Calculated properties

NbNBr in P3m1, no. 156 was studied in LDA (remark: doubtful: it includes the strain energy of another functional's geometry), where its formation enthalpy equals -1.17 eV per atom.

Al4PAs2Sb in Cm, no. 8 was studied in r2SCAN (remark: doubtful: it includes the strain energy of another functional's geometry), where its formation enthalpy equals -0.52 eV per atom.

Within SevenNet-l3i5 (machine-learned potential), Fe3CoPdNi intermetallic in Amm2, no. 38 is found to have a formation enthalpy of -0.07 eV per atom.

Within SevenNet-l3i5 (machine-learned potential), BaSrHfZrO6 in Cm, no. 8 is found to have a formation enthalpy of -3.30 eV per atom.

Within SCAN, ZrSnS2Se2 in Pm (remark: doubtful: it includes the strain energy of another functional's geometry) is found to have a formation enthalpy of -0.96 eV per atom.

ZrTiO4 in Pmn21 was studied in SevenNet-l3i5 (machine-learned potential), where its formation enthalpy equals -3.12 eV per atom. When ZrTiO4 (Pbcn) is measured, the formation enthalpy is -2024.1 kJ/mol (298 K).

YCuZn2 intermetallic in Fm-3m, no. 225 was studied in PBEsol, where its formation enthalpy equals -0.22 eV per atom.

Within revPBE+D3(BJ), a 2D form of SnGeSSe3 in Cm, no. 8 (1L) (remark: doubtful: it includes the strain energy of another functional's geometry) is found to have a formation enthalpy of -0.20 eV per atom.

the strontium calcium lead oxide SrCaPb2O6 in I-42m, no. 121 was studied in SCAN (remark: doubtful: it includes the strain energy of another functional's geometry), where its formation enthalpy equals -1.90 eV per atom.

defect chalcopyrite CdAl2Te4 in I-4 was studied in LDA, where its formation enthalpy equals -0.45 eV per atom.

PtSeTe in P3m1, no. 156 was studied in r2SCAN (remark: doubtful: it includes the strain energy of another functional's geometry), where its formation enthalpy equals -0.42 eV per atom.

Within PBE+D3(BJ), the rubidium tin oxide Rb2Sn2O3 in R-3m, no. 166 is found to have a formation enthalpy of -1.49 eV per atom.

NiAs-type PtSb in P63/mmc was studied in PET-MAD-S 1.6 (machine-learned potential), where its formation enthalpy equals -0.43 eV per atom. When it is measured, the formation enthalpy is -105 kJ/mol (298.15 K, direct synthesis calorimetry).

BaSrCoNiO5 in Pmmm was studied in WC, where its formation enthalpy equals -1.97 eV per atom.

Within rev-vdW-DF2, HfTiCl8 in P-1 is found to have a formation enthalpy of -1.93 eV per atom.

Al2NP in P3m1, no. 156 was studied in LDA (remark: doubtful: it includes the strain energy of another functional's geometry), where its formation enthalpy equals -0.84 eV per atom.